compound & symmetry & case & observed & theory & remark & highest zone-center phonon frequency [cm-1] \\
\hline
Rb2LiTeH & P4/mmm & - & - & PET-OMat-S (machine-learned potential) & without LO-TO splitting & 722 \\
orthorhombic V₂Zn₅Fe & C222 & - & - & GGA-PBEsol & doubtful: it relaxed to a cell whose proportions differ from the given one's by over 8%; without LO-TO splitting & 298 \\
tetragonal Ga₂SbTe₄ & I4/m & - & - & GGA-PBEsol & without LO-TO splitting & 218 \\
PdRuF6 & R-3 & +1% biaxial strain in the (0001) plane, other dimensions held & - & GGA-PBEsol & without LO-TO splitting & 551 \\
monoclinic K₂HSCl & P2₁/m & - & - & GGA-PBEsol & without LO-TO splitting & 2573 \\
beta-PbO2 & P42/mnm & +1% biaxial strain in the (110) plane & unstrained PbO2 (P42/mnm): highest zone-centre phonon = 653 cm⁻¹ (Raman) & SG4 & without LO-TO splitting & 598 \\
Sr2IrCd & Cm & +0.75% biaxial strain in the (001) plane & - & HSE06 & without LO-TO splitting & 166 \\
Hf3Pt2SSe9 & P3m1 & +1% uniaxial strain along [1-100], other dimensions held & - & rVV10 & without LO-TO splitting & 282 \\
orthorhombic BiInS₃ & Cmc2₁ & - & - & HSE06+D3(BJ) & without LO-TO splitting & 351 \\
tetragonal SrGeP₂ & I-42d & - & - & GGA-PBEsol & without LO-TO splitting & 389 \\
rhombohedral AlB₄P₃As₂ & R3m & - & - & SG4 & without LO-TO splitting & 765 \\
HgCdSe2 & Pmc21 & - & - & Stillinger-Weber (force field) & without LO-TO splitting & 244 \\